Calculated properties

hexagonal LaZn<sub>5</sub> (P6/mmm, No. 191); PBE; volume: 18.5 Å³ per atom; vs measured: volume = 18.36 Å³/atom (296 K, diffraction)
SnSe, nanosheet, +1.2% in-plane biaxial strain; r2SCAN; electron affinity: 3.21 eV
orthorhombic ZrTiC<sub>2</sub> (Pmmn, No. 59); PBE; density of states within about 0.2 eV of the Fermi level: 0.158 states/eV per atom
VPtNi2Si4 (Pm); PBEsol; mean distance from the V site to its 16 nearest neighbours: 2.982 Å
MgZnO2 (R-3m), -1% uniaxial strain along [0001]; PBEsol+D3; calculated smallest direct gap: 2.476 eV; vs measured: MgZnO2 (alloy, P63mc): band gap = 4.5 eV (film)
CdI2-type RhTe<sub>2</sub>; r2SCAN+rVV10; volume: 24.1 Å³ per atom; vs measured: RhTe2 (Pa-3): volume = 22.27 Å³/atom (diffraction)
tetragonal TiNbO<sub>4</sub> (P-4m2, No. 115); r2SCAN (remark: doubtful: it includes the strain energy of another functional's geometry); formation energy: -2.87 eV per atom
orthorhombic In<sub>3</sub>PSb<sub>2</sub> (Imm2, No. 44), uniaxial [100] strain of +0.75%; PBEsol; longest distance from Sb to its first shell of neighbours: 2.825 Å; mean transverse strain: -0.211 %
orthorhombic GaAl<sub>2</sub>NAs<sub>2</sub> (Imm2, No. 44); PBE; calculated band gap: 0.00 eV
Ga3P2Sb (I-4m2), -1.5% biaxial strain in the (110) plane; PET-MAD-S 1.6+D3(BJ) (machine-learned potential); energy relative to the unstrained cell: 3.721 meV/atom; mean in-plane stress, positive in tension: -1.777 GPa
hexagonal YNi<sub>2</sub>Al<sub>3</sub> (P6/mmm, No. 191), -4.5% (11-20) biaxial strain; PBEsol; strain normal to the (11-20) plane: 3.724 %
HfAlTaN3 (P3m1); LDA; volume: 10.0 Å³ per atom
tetragonal NaAlTe<sub>2</sub> (I4/mcm, No. 140), uniaxial [100] strain of +4.5%; PBEsol (remark: doubtful); hole mass (harmonic mean over directions): 0.683 m_e
orthorhombic BaSrZrTiO<sub>6</sub> (Pmm2, No. 25), +4.5% (001) biaxial strain; rSCAN (remark: doubtful: the result may have an error that comes from the set-up or the analysis); electron effective mass: 1.61 electron masses
orthorhombic FeCoPtNi (Pmm2, No. 25); vdW-DF-C09; volume: 12.0 Å³ per atom
BiSbTe3, sheet, +6% biaxial strain in its plane; PBE; electron affinity: 5.21 eV
InGa2AlO6 (Cm), +0.75% shear strain between [001] and [010]; PBE; mean distance to the nearest neighbour: 1.875 Å; shortest distance from Ga to its first shell of neighbours: 1.830 Å; longest distance from Ga to its first shell of neighbours: 2.186 Å
orthorhombic Co<sub>3</sub>Au<sub>3</sub>Al<sub>2</sub> (Fmmm, No. 69); PW91; calculated band gap: 0.00 eV
tetragonal BaHfFe<sub>2</sub>Si<sub>2</sub> (P4mm, No. 99); PBE; calculated band gap: 0.00 eV
alpha-NaOH (Cmcm, No. 63), uniaxial [010] strain of -4.5%; PBE (remark: without LO-TO splitting); highest zone-center phonon: 3710 cm⁻¹
GaHF (F-43m), at 12 GPa; LDA; volume: 9.8 Å³ per atom
hexagonal Na<sub>2</sub>OsSe<sub>4</sub> (P-62m, No. 189); PBE; density of states within about 0.4 eV of the Fermi level: 0.728 states/eV per atom
Zn2SSe (P-4m2), +2.4% biaxial strain in the (110) plane; PBEsol+U; volume: 20.3 Å³ per atom
orthorhombic YAl<sub>2</sub>N<sub>3</sub> (Immm, No. 71); PBEsol; lowest optical phonon at the zone centre (negative if imaginary): -209.9 cm⁻¹